AlB2-type MgB2 in P6/mmm by WC -> density of states within about 0.2 eV of the Fermi level 0.236 states/eV per atom, mean Fermi velocity 8.354 10⁵ m/s
AlB2-type zirconium diboride in P6/mmm, hexagonal by DFT-PBEsol -> volume 10.1 Å³/atom; vs measured: volume 10.18 Å³/atom (diffraction)
Fe₂ZrSi₂ in I4/mmm, tetragonal by DFT (LDA) -> volume 13.1 Å³/atom
YScGaN3 in P3m1 by DFT-PBEsol -> bulk modulus 195 GPa